First-principles data

Formula & Space group & Theory & Theoretical band gap [eV] & measured \\
\hline
PtTe & R-3m & r2SCAN & 0.00 & band gap 0 eV (a metal, no gap) \\